Benchmark for SrPd2P2 (I4/mmm)

Electron-phonon coupling: expt.: 0.42 (single crystal, by McMillan's formula) | calculated: linear response in PBEsol 0.44; DFT (r2SCAN) 0.53; DFT-PBEsol 0.436; linear response in r2SCAN 0.52
Volume: expt.: 17.48 Å³/atom (diffraction) | calculated: rev-vdW-DF2 17.87 Å³/atom; DFT (r2SCAN) 17.64 Å³/atom; optB88-vdW 18.14 Å³/atom; DFT-PBE 17.92 Å³/atom; PET-MAD-S 1.6 (machine-learned potential) 17.62 Å³/atom; SevenNet-0 (machine-learned potential) 18.04 Å³/atom; SOGGA 16.91 Å³/atom; DFT-PBEsol 17.16 Å³/atom; PET-OMAD-S (machine-learned potential) 17.15 Å³/atom; r2SCAN+rVV10 17.42 Å³/atom; DFT (LDA) 16.8 Å³/atom
Lattice constant a: expt.: 4.241 Å (ThCr2Si2 type, X-ray powder diffraction) | calculated: DFT (r2SCAN) 4.249 Å; DFT-PBEsol 4.204 Å
Debye temperature: expt.: 302 K (single crystal, calorimetric, relaxation calorimetry) | calculated: DFT (r2SCAN) 357 K; DFT-PBEsol 366.8 K; PET-OMAD-S (machine-learned potential) 355.7 K
Lattice constant c: expt.: 9.719 Å (ThCr2Si2 type, X-ray powder diffraction); 9.724 Å (ThCr2Si2 type, X-ray powder diffraction) | calculated: DFT (r2SCAN) 9.778 Å; DFT-PBEsol 9.708 Å
Superconducting temperature: expt.: 0.7 K (ThCr2Si2 type) | calculated: r2SCAN, by McMillan's formula 1.4 K; DFT (r2SCAN) 1.2 K; anisotropic Eliashberg theory in r2SCAN 1.6 K; isotropic Eliashberg theory in r2SCAN 1.1 K; anisotropic Eliashberg theory in PBEsol 0.8 K; r2SCAN, by Allen and Dynes formula 1.4 K; isotropic Eliashberg theory in PBEsol 0.5 K